GW (G0W0@PBE) run on tetragonal stannic oxide (SnO2) in P4_2/nmc finished: calculated Eg^dir = 2.067 eV [expt.: SnO2 (rutile, P42/mnm): band gap = 3.59 eV]
GGA-PBE run on Al2PAs in R3m, -0.5% biaxial strain in the (0001) plane finished: calculated Eg^dir = 2.263 eV
MS2 run on orthorhombic ordered In0.5Ga0.5P0.5Sb0.5 in Pmm2, +2.4% biaxial strain in the (100) plane, other dimensions held (remark: doubtful: the gap is so narrow that the bands may be crossed or inverted) finished: calculated Eg^dir = 0.230 eV
LDA run on monoclinic Si2GeN4 in P2_1/m, +2.4% biaxial strain in the (100) plane, other dimensions held finished: calculated Eg^dir = 3.505 eV
PBE0@PBE run on Rb4SnS4 in P-43m finished: calculated Eg^dir = 3.916 eV
GW (G0W0@PBE) run on orthorhombic perovskite potassium niobium oxide, +1.5% shear strain between [001] and [010] finished: calculated Eg^dir = 4.434 eV
HSE run on NaBiF6 in Fm-3m finished: calculated Eg^dir = 4.969 eV
GGA-PBE run on rhombohedral ordered Sc0.5In0.5N in R-3m, +2.4% biaxial strain in the (0001) plane finished: calculated Eg^dir = 1.969 eV
HSE run on geikielite (MgTiO3) in R-3 finished: calculated Eg^dir = 5.263 eV [expt.: band gap = 3.7 eV (298 K)]
rev-vdW-DF2 run on monoclinic HfPtS4 (hafnium platinum sulfide) in P2/m, +2.4% biaxial strain in the (100) plane finished: calculated Eg^dir = 0.892 eV
HSE03 run on rhombohedral ordered ScGa0.5Al0.5O3 in R3, on the lattice of In2GaAlO6 finished: calculated Eg^dir = 5.267 eV
PBE0 run on cubic perovskite lead metastannate in Pm-3m finished: calculated Eg^dir = 4.634 eV [expt.: PbSnO3 (Fd-3m): band gap = 2.8 eV (powder, UV-vis diffuse reflectance)]
PBEsol0 run on indium(III) phosphide (InP) finished: calculated Eg^dir = 1.983 eV [expt.: band gap = 1.42 eV (zincblende, direct)]
r2SCAN+D3(BJ) run on 15R-ZnS in R3m finished: calculated Eg^dir = 2.804 eV [expt.: ZnS (sphalerite, F-43m): band gap = 3.6 eV (at Γ)]
rVV10 run on orthorhombic Rb2SnO2 (rubidium tin oxide) in P2_12_12_1, -1% biaxial strain in the (001) plane finished: calculated Eg^dir = 2.126 eV
HSE06@PBE run on orthorhombic HgAsNI2 in Amm2 finished: calculated Eg^dir = 2.177 eV
PBE0 run on monoclinic ordered PbHg0.5Zn0.5S2 in Cm finished: calculated Eg^dir = 2.264 eV
GGA-PBEsol run on Li6MgCl8 Suzuki phase finished: calculated Eg^dir = 6.005 eV
GGA-PBEsol run on MoSSe, freestanding sheet, +2% biaxial strain in its plane finished: calculated Eg^dir = 1.494 eV
GW (G0W0@PBE) run on gallium(III) nitride (GaN), at 10 GPa finished: calculated Eg^dir = 3.274 eV [expt.: GaN (wurtzite, P63mc) at ambient pressure: band gap = 3.51 eV (2 K)]
HSE06@PBE run on alpha-potassium hydrogen difluoride in I4/mcm, -1.5% uniaxial strain along [100] finished: calculated Eg^dir = 9.117 eV
HSEsol run on cubic ordered Al0.25In0.75As in P-43m finished: calculated Eg^dir = 0.694 eV
PBE+D3(BJ) run on orthorhombic AlB5N6 in Amm2 finished: calculated Eg^dir = 2.812 eV
PBEsol+D3(BJ) run on thortveitite-type In2Ge2O7 in C2/m, +1% uniaxial strain along [010] finished: calculated Eg^dir = 1.977 eV [expt.: unstrained In2Ge2O7 (C2/m): band gap = 4.43 eV]
HSE run on ordered In0.5Ga0.5NbS2Se2, freestanding sheet, on the lattice of ScInNb2S4Se4 finished: calculated Eg^dir = 0.418 eV
HSE run on Bi2ScAlO6 in P4/mmm finished: calculated Eg^dir = 2.196 eV
LDA run on Ga2O3 in Ia-3, at 5 GPa finished: calculated Eg^dir = 2.462 eV [expt.: Ga2O3 (β, C2/m) at ambient pressure: smallest direct gap = 4.9 eV (ARPES)]
GGA-PBE run on hexagonal boron antimonide (BSb) in P6_3mc finished: calculated Eg^dir = 1.214 eV
HSE06@PBE run on SiGe in Pm finished: calculated Eg^dir = 0.920 eV
HSE run on cubic Ba2ZrSnO6 (barium zirconium tin oxide) in Fm-3m finished: calculated Eg^dir = 6.239 eV [expt.: BaZr0.5Sn0.5O3 (alloy, Pm-3m): band gap = 4.2 eV (UV-vis diffuse reflectance at room temperature)]
revPBE run on monoclinic B2NP in Cm, +1.5% biaxial strain in the (001) plane finished: calculated Eg^dir = 1.091 eV
PBE+D3 run on trigonal ordered In0.5Al0.5N in P3m1, +1% uniaxial strain along [0001] finished: calculated Eg^dir = 0.812 eV [expt.: In0.5Al0.5N (alloy, wurtzite, P63mc): optical gap = 2.56 eV (film, sputtered on sapphire, degenerate n-type 10^20-10^21 cm-3, Burstein-Moss shifted)]